Simulation summary

Formula, Space group, Case, Method, Remark, Calculated band gap [eV], expt.
C8H28F6N2O4V2, P-1, at 0.5 GPa, DD-r2SCANH, -, 8.29, -
Sn₄ZnFe₂, No. 166, -, HISS, not the ground state, 0.00, -
BiMoN3, Ama2, -, r2SCAN meta-GGA, -, 0.83, -
C₃H₆N₈, No. 2, -, HSE06+D3(BJ), -, 5.24, -
InPd₅Zr, No. 123, -, HSE06 hybrid DFT, -, 0.00, -
Al₂SbP, No. 122, under an applied pressure of 0.5 GPa, DD-PBE0, -, 1.22, -
Pd₆CrY, No. 123, -, HSE06 hybrid DFT, not the ground state, 0.00, -
Li₂TeCl₆, No. 162, "67% unlike-species pairs, P3̄1m ordering", HSE12, -, 3.68, -
SnGeSi₆, No. 82, +2.4% (100) biaxial strain, HSE06 hybrid DFT, -, 0.74, -
CdAuAgSiS₄, No. 82, -, GAM, -, 0.86, -
Ni₃TiSi₂, No. 12, -, GGA-PBEsol, -, 0.00, -
Al₄CoHf₂, No. 8, in the unit cell of Ti₂CoAl₄, HSE12s, -, 0.00, -
AlPd₃, No. 139, -, MVS, -, 0.00, -
gamma-TiAl, P4/mmm, +4.5% shear strain between [110] and [001], GGA-PBEsol, -, 0.00, "unstrained TiAl (phase not stated): band gap 0 eV (metallic, no gap)"
Ga₂PbSe₂Te₂, No. 66, in the unit cell of BaGa₂Se₂Te₂, r2SCAN meta-GGA, -, 1.48, -
LaSH, P-6m2, at 3 GPa, DD-r2SCANH, -, 3.15, -
NbTa₃O₆, No. 2, -, HSE06 hybrid DFT, -, 0.89, -
Ti₂Hf₃S₅Se₅, No. 8, -3% (010) biaxial strain, r2SCAN+D3(BJ), doubtful: the gap is so narrow that the bands may be crossed or inverted, 0.09, -
CoMn₄Ge, No. 65, -, GGA-PBEsol, doubtful, 0.00, -
Ag₅Ca₄Sr, No. 123, -0.5% (001) biaxial strain, GGA-PBEsol, -, 0.00, -
cubic Li₂S, -, -, r2SCAN meta-GGA, -, 3.88, -
3R-MoSe₂, -, +2% uniaxial deformation along [0001], HSE06+D3, -, 1.58, "MoSe2 (R3m): optical gap 1.54 eV (nanostructure, 1 layer, photoluminescence)"
RuMn₄Nb₅, No. 123, "+3% equibiaxial strain in (001), other strain components zero", GGA-PBEsol, -, 0.00, -
Ru₂LaGeSi, No. 107, -, GGA-PBEsol, -, 0.00, -
Pd₅YInAsP, No. 99, -, HSE06 hybrid DFT, -, 0.00, -
W₂ZrC₃, No. 71, in the unit cell of ZrTa₂C₃, GGA-PBEsol, -, 0.00, -
cubic perovskite AlLaO₃, -, -1% (001) biaxial strain, GW (G₀W₀@PBE), -, 4.58, "unstrained AlLaO3 (R-3c): band gap 5.6 eV (single crystal, optical measurement)"
AuAg₂Sb₄, No. 12, -0.5% (001) biaxial strain, HSE06 hybrid DFT, -, 0.00, -
Ba2HgAs2, Cmc21, -2.4% biaxial strain in the (001) plane, GLLB-SC, -, 0.55, -
Cu₄Ru₃, No. 160, -, PBEsol+DMFT, -, 0.00, -
Cd2SSe, P4/mmm, -, AM05, -, 0.00, -
ZnF₂, No. 139, in the unit cell of FeF₂, GGA-PBEsol, -, 3.29, unstrained ZnF2 (P42/mnm): band gap 7.0 eV